Calculated properties

Gd2CuO4 (gadolinium cuprate) (space group I4/mmm) by r2SCAN+D3, with PBEsol+U's ε∞ → static εr 19 [observed: static permittivity = 13.5 (single crystal, in the basal plane, 300 K, infrared reflectance)]
LiFePO4 (lithium ferrophosphate) (space group Pnma) by RPBE → static εr 11
rock-salt lithium bromide by revPBE+D3 → static εr 11 [observed: static permittivity = 13.54 (NaCl structure, 350 K)]
scheelite-type potassium periodate by r²SCAN → static εr 6 [observed: static permittivity = 5.09 (scheelite structure, polycrystal, 298 K)]